cubic MgMo2O4 (space group Fd-3m, #227) by r2SCAN+U (remark: without LO-TO splitting) => highest optical phonon frequency at Γ 617 cm^-1
trigonal CaTiTeO6 (space group P-31c, #163) by r2SCAN (remark: without LO-TO splitting) => highest optical phonon frequency at Γ 718 cm^-1
hexagonal CaMgSn (space group P-62m, #189) by r2SCAN (remark: without LO-TO splitting) => highest optical phonon frequency at Γ 259 cm^-1
La2AgAlTe5 (space group Cmc21) by r2SCAN+rVV10 (remark: without LO-TO splitting) => highest optical phonon frequency at Γ 355 cm^-1
benitoite-type BaTiSi3O9 by r2SCAN (remark: without LO-TO splitting) => highest optical phonon frequency at Γ 1135 cm^-1
α-Zr (space group P63/mmc, #194) by r2SCAN (remark: without LO-TO splitting) => highest optical phonon frequency at Γ 145 cm^-1
GeNb(PO4)3 (space group R3c) by r2SCAN (remark: has imaginary modes; without LO-TO splitting) => highest optical phonon frequency at Γ 1289 cm^-1
orthorhombic MgFeSiO4 (space group Pnma, #62) by r2SCAN+U (remark: without LO-TO splitting) => highest optical phonon frequency at Γ 954 cm^-1
triclinic K2U3O8(TeO3)2 (space group P-1, #2) by r2SCAN (remark: without LO-TO splitting) => highest optical phonon frequency at Γ 833 cm^-1
orthorhombic Sm3ReO7 (space group Amm2, #38) by r2SCAN (remark: without LO-TO splitting) => highest optical phonon frequency at Γ 789 cm^-1
BiFeO3 (space group R3m) by r2SCAN+U (remark: has imaginary modes; without LO-TO splitting) => highest optical phonon frequency at Γ 618 cm^-1; vs lab value: BiFeO3 (rhombohedral R3c): highest zone-centre phonon 525 cm⁻¹ (bulk sample, E mode, Raman spectroscopy)
hexagonal InS (space group P63/mmc, #194) by r2SCAN+rVV10 (remark: without LO-TO splitting) => highest optical phonon frequency at Γ 296 cm^-1; vs lab value: InS (Pnnm): highest zone-centre phonon 317.6 cm⁻¹ (single crystal, 300 K, Raman scattering)
orthorhombic PrV2O6(IO3) (space group Pbcm, #57) by r2SCAN (remark: without LO-TO splitting) => highest optical phonon frequency at Γ 1024 cm^-1
orthorhombic Ba2CdTe3 (space group Pnma, #62) by r2SCAN+rVV10 (remark: without LO-TO splitting) => highest optical phonon frequency at Γ 162 cm^-1
tetragonal Np2Se5 (space group P42/nmc, #137) by r2SCAN (remark: without LO-TO splitting) => highest optical phonon frequency at Γ 173 cm^-1
orthorhombic CsBaVF6 (space group Imma, #74) by r2SCAN+U (remark: has imaginary modes; without LO-TO splitting) => highest optical phonon frequency at Γ 544 cm^-1
Tutton salt Rb2Co(SO4)2·6H2O by r2SCAN+U (remark: without LO-TO splitting) => highest optical phonon frequency at Γ 3483 cm^-1
SrMnSbF (space group P4/nmm) by r2SCAN (remark: without LO-TO splitting) => highest optical phonon frequency at Γ 261 cm^-1
monoclinic Ni2GeSi (space group P21/m, #11) by r2SCAN (remark: without LO-TO splitting) => highest optical phonon frequency at Γ 391 cm^-1
tetragonal MgPa4O10 (space group I4/m, #87) by r2SCAN (remark: without LO-TO splitting) => highest optical phonon frequency at Γ 510 cm^-1
tetragonal SrZnBi2 (space group I4/mmm, #139) by r2SCAN+rVV10 (remark: has imaginary modes; without LO-TO splitting) => highest optical phonon frequency at Γ 166 cm^-1
Ge3N4 (space group P31c) by r2SCAN (remark: without LO-TO splitting) => highest optical phonon frequency at Γ 900 cm^-1; vs lab value: Ge3N4 (Fd-3m): highest zone-centre phonon 854 cm⁻¹ (polycrystal, Raman)
trigonal Ca2SnI6 (space group P-31m, #162) by r2SCAN+rVV10 (remark: without LO-TO splitting) => highest optical phonon frequency at Γ 194 cm^-1
YRh2Si2 (space group I4/mmm) by r2SCAN (remark: without LO-TO splitting) => highest optical phonon frequency at Γ 443 cm^-1